1. rhombohedral CdZn4Se2Te3 (R3m, no. 160), ε_[1-100] = +1%, uniaxial: PET-OMat-S (machine-learned potential) (remark: without LO-TO splitting) highest optical phonon frequency at Γ 211 1/cm
2. trigonal Ba3Ga3Ge2SbO14 (P321, no. 150): PBEsol (remark: without LO-TO splitting) highest optical phonon frequency at Γ 795 1/cm
3. A7 elemental antimony, +1% (11-20) biaxial strain, out-of-plane dimension fixed: HSE06 (remark: without LO-TO splitting) highest optical phonon frequency at Γ 167 1/cm [measured: unstrained Sb (R-3m): highest zone-centre phonon = 150.8 cm⁻¹ (single crystal, 290 K, femtosecond pump-probe reflectivity)]
4. orthorhombic SnP3 (tin triphosphide) (Pmm2, no. 25): PBEsol (remark: without LO-TO splitting) highest optical phonon frequency at Γ 331 1/cm
5. orthorhombic Cs2H2FBr3 (Fmm2, no. 42): HSE06 (remark: without LO-TO splitting) highest optical phonon frequency at Γ 3214 1/cm
6. monoclinic LaInSeS (Pm, no. 6), at the lattice parameters of LaAlSeS: MACE-MPA-0 (machine-learned potential) (remark: without LO-TO splitting) highest optical phonon frequency at Γ 204 1/cm
7. tetragonal Ta2WRu2 (I4mm, no. 107): PET-OMat-S (machine-learned potential) (remark: without LO-TO splitting) highest optical phonon frequency at Γ 191 1/cm
8. tetragonal RbLiWO4 (I-4, no. 82), -3.6% [001] uniaxial strain, lateral dimensions fixed: r2SCAN (remark: without LO-TO splitting) highest optical phonon frequency at Γ 963 1/cm
9. cubic Co3PdC (Pm-3m, no. 221): PBEsol (remark: without LO-TO splitting) highest optical phonon frequency at Γ 573 1/cm
10. hexagonal HfCuGa (P-6m2, no. 187): HSE06 (remark: without LO-TO splitting) highest optical phonon frequency at Γ 249 1/cm
11. tetragonal FeS (iron monosulfide) (P4/nmm, no. 129), ε_[100] = +1%, uniaxial: r²SCAN+D3(BJ) (remark: without LO-TO splitting) highest optical phonon frequency at Γ 426 1/cm
12. orthorhombic La2Ni2Ga (Immm, no. 71): SevenNet-l3i5 (machine-learned potential) (remark: without LO-TO splitting) highest optical phonon frequency at Γ 156 1/cm
13. trigonal Mg2EuAs2 (P-3m1, no. 164), -1.5% (0001) biaxial strain, out-of-plane dimension fixed: HSE06 (remark: without LO-TO splitting) highest optical phonon frequency at Γ 286 1/cm
14. tetragonal InGa2AlAs4 (I-42m, no. 121): PBEsol (remark: without LO-TO splitting) highest optical phonon frequency at Γ 363 1/cm
15. orthorhombic Ti2PtAl3 (Cmmm, no. 65): r2SCAN (remark: without LO-TO splitting) highest optical phonon frequency at Γ 361 1/cm
16. orthorhombic Al4PAsSb2 (Pmm2, no. 25): r2SCAN (remark: without LO-TO splitting) highest optical phonon frequency at Γ 400 1/cm
17. rhombohedral Pb4ZnS4Se (R3m, no. 160): HSE06 (remark: without LO-TO splitting) highest optical phonon frequency at Γ 248 1/cm
18. monoclinic W7Ag (C2/m, no. 12): PBEsol (remark: without LO-TO splitting) highest optical phonon frequency at Γ 236 1/cm
19. orthorhombic TeO2 (tellurium(IV) oxide) (Pmc21, no. 26): rVV10 (remark: without LO-TO splitting) highest optical phonon frequency at Γ 742 1/cm [measured: TeO2 (P41212): highest zone-centre phonon = 786 cm⁻¹ (at 85 K, by Raman scattering, on a single crystal)]
20. tetragonal BaSe3 (barium triselenide) (P-421m, no. 113), 1 GPa: PBEsol (remark: without LO-TO splitting) highest optical phonon frequency at Γ 242 1/cm
21. orthorhombic PtPdAgIn (Pmmm, no. 47): HSE06 (remark: without LO-TO splitting) highest optical phonon frequency at Γ 186 1/cm
22. CsRbLi2Hg2Te4 (Cmm2): r2SCAN (remark: without LO-TO splitting) highest optical phonon frequency at Γ 312 1/cm
23. rhombohedral PbZn3STe3 (R3m, no. 160): r2SCAN (remark: without LO-TO splitting) highest optical phonon frequency at Γ 273 1/cm
24. rhombohedral RbLi2YCl6 (R-3, no. 148), +1.8% [0001]/[1-100] shear strain: PET-OMAD-S (machine-learned potential) (remark: without LO-TO splitting) highest optical phonon frequency at Γ 316 1/cm
25. tetragonal Cd2OSe (I-42d, no. 122): WC (remark: without LO-TO splitting) highest optical phonon frequency at Γ 434 1/cm
26. rhombohedral CsKS (R-3m, no. 166), at the lattice parameters of CsKSe: r2SCAN (remark: without LO-TO splitting) highest optical phonon frequency at Γ 164 1/cm
27. cubic Cs3SO4F (P-43m, no. 215): HSE06 (remark: without LO-TO splitting) highest optical phonon frequency at Γ 1108 1/cm
28. tetragonal Pb2CaSbBr2Cl (P4/mmm, no. 123): HISS (remark: without LO-TO splitting) highest optical phonon frequency at Γ 201 1/cm
29. rhombohedral SnCd4Se2Te3 (R3m, no. 160): PET-MAD-S 1.6 (machine-learned potential) (remark: without LO-TO splitting) highest optical phonon frequency at Γ 148 1/cm
30. rhombohedral RbInS2 (R-3m, no. 166): PBEsol (remark: without LO-TO splitting) highest optical phonon frequency at Γ 279 1/cm
31. rhombohedral InAsO2 (R-3m, no. 166): r2SCAN (remark: without LO-TO splitting) highest optical phonon frequency at Γ 557 1/cm
32. ZnAs (Pbca), -0.8% uniaxial strain along [010]: PBEsol (remark: without LO-TO splitting) highest optical phonon frequency at Γ 253 1/cm